1. Mo2S3Se, sheet: r2SCAN meta-GGA (remark: doubtful) E_vac − E_VBM 5.65 eV
2. KLaCr2O6 (P4/mmm): DFT (PBE) (remark: doubtful) spin polarization around the Fermi energy 99.95 %
3. InGa2Sb3 (I-4m2): PET-OMat-S (machine-learned potential) wavenumber of the lowest-lying optical phonon at the Brillouin zone centre (negative if imaginary) 41.39 cm-1
4. Re2MoO9 (Cmmm), 9 GPa: DFT-LDA (remark: doubtful) density of electronic states g(E) within roughly 0.4 eV on either side of the Fermi level 0.288 states/eV per atom
5. MgSnO2 (Imma), ordered Imm2 structure: HSEsol theoretical E_g 2.51 eV
6. TiMo4Cr3N8 (P3m1), biaxial ε_∥ = -3%, (0001) plane: r2SCAN meta-GGA unit-cell parameter a 2.723 angstrom, c lattice constant 22.13 angstrom, ρ_calc 8.179 g/cm3, mean NN distance 2.069 angstrom, shortest center-to-vertex distance in the Ti coordination polyhedron 2.111 angstrom, maximum first-shell bond length around titanium 2.120 angstrom
7. Mo2CrN3 (Cmc2_1), biaxial ε_∥ = -1.2%, (001) plane: AM05 density of electronic states g(E) within roughly 0.4 eV on either side of the Fermi level 0.617 states/eV per atom
8. In2Al2N3As (Cm), +2.4% [010] uniaxial strain: PET-OMAD-S (machine-learned potential) V/N 15.4 Å³ per atom
9. germanium-III: DFT (PBE) V/N 21.6 Å³ per atom; vs lab value: volume 20.45 Å³/atom (diffraction)
10. CrMnP2S6 (C2): vdW-DF density of electronic states g(E) within roughly 0.2 eV on either side of the Fermi level 0.434 states/eV per atom, spin polarization around the Fermi energy 51.83 %, maximum site-projected spin moment 4.265 Bohr magnetons
11. RbAgGeF6 (P3m1), -0.8% [0001] uniaxial strain: DFT (PBE) average transverse strain 0.096 %
12. tungsten monocarbide (P6_3mc), with the lattice vectors of WN: r2SCAN meta-GGA mean Fermi speed 3.985 10⁵ m/s
13. BaCaTiSnO6 (I-4): DFT (PBE) (remark: doubtful) hole conductivity effective mass (directional harmonic mean) 1.458 m_0
14. SnSi5Ge6 (P3m1): DFT (PBE) unit-cell parameter a 4.026 angstrom, c lattice constant 19.78 angstrom, ρ_calc 4.156 g/cm3, mean NN distance 2.437 angstrom
15. lutetium scandium oxide (P3m1): DFT (PBE) theoretical lowest direct band-gap energy E_dir 3.999 eV
16. Au2CuSn3 (P6_3/mmc), biaxial ε_∥ = -1.5%, (0001) plane: r2SCAN meta-GGA density of electronic states g(E) within roughly 0.4 eV on either side of the Fermi level 0.324 states/eV per atom, E(ε) − E(0) 5.445 meV atom⁻¹, direction-averaged in-plane stress σ_ip (positive for tension) -2.508 GPa
17. NbTa2 (P-3m1): DFT (PBE) V/N 18.2 Å³ per atom
18. LuAlO3 (I4/mcm): WC (remark: doubtful: it includes the strain energy of another functional's geometry) formation enthalpy -3.27 eV atom⁻¹
19. zinc tin trioxide (C2/m): MACE-MPA-0 (machine-learned potential) isotropic shear modulus μ (Hill approximation) 60.68 GPa, Young's modulus (Voigt–Reuss–Hill average) 154.3 GPa
20. Mg2SnGeN4 (Pc): PET-MAD-S 1.6 (machine-learned potential) formation enthalpy -0.64 eV atom⁻¹
21. Pb3ZrNb2O9 (Cmmm), biaxial ε_∥ = +1.6%, (001) plane: r2SCAN meta-GGA maximum first-shell bond length around zirconium 2.132 angstrom, strain perpendicular to the (001) plane -0.986 %
22. Ta2MoCd (Fm-3m): DFT (PBE) V/N 18.0 Å³ per atom
23. GaB3N2As2 (Pmm2), on the lattice of GaB3N2P2: rVV10 (remark: doubtful: the gap is so narrow that the bands may be crossed or inverted) theoretical lowest direct band-gap energy E_dir 0.927 eV
24. diantimony trisulfide, two-dimensional crystal: PW91 wavenumber of the lowest-lying optical phonon at the Brillouin zone centre (negative if imaginary) 49.73 cm-1
25. iron monoselenide, two-dimensional crystal, strained +0.5% along both in-plane axes: DFT (PBE) (remark: doubtful) electron work function 4.37 eV
26. yttrium indate (R32): DFT (PBEsol) elastic constant C33 194.2 GPa, elastic constant C44 60.31 GPa, polycrystalline Poisson's ratio ν (Hill average) 0.331, v_L (polycrystal) 6.201 km/s, transverse elastic wave velocity in the polycrystal 3.117 km/s, Debye temperature from elastic constants 435.9 K
27. PdCrO2 (C2/m), +3% strain along the [010] axis, no transverse cell relaxation: DFT-LDA maximum site-projected spin moment 2.509 Bohr magnetons; vs lab value: unstrained PdCrO2 (delafossite, R-3m): ordered moment 2.2 μB (single crystal, for Cr, 2 K, single-crystal neutron diffraction)
28. diindium trioxide (Pbcn), [010]–[100] shear strain: +2.25%: BLYP (remark: doubtful) hole conductivity effective mass (directional harmonic mean) 2.503 m_0
29. NbMo2S3Se3 (P3m1), +0.75% biaxial strain in the (0001) plane: TPSS density of electronic states g(E) within roughly 0.2 eV on either side of the Fermi level 0.288 states/eV per atom
30. Mg2PdZn (P4/mmm): DFT (PBEsol) elastic constant C33 90.81 GPa, elastic constant C44 63.36 GPa
31. sinoite (disilicon dinitride oxide), -2% [100] uniaxial strain: HSE06@PBE theoretical E_g 6.54 eV
32. manganese(III) orthophosphate (Cmcm), biaxial ε_∥ = +2%, (001) plane: DFT (PBEsol) net spin moment 0.67 μ_B/atom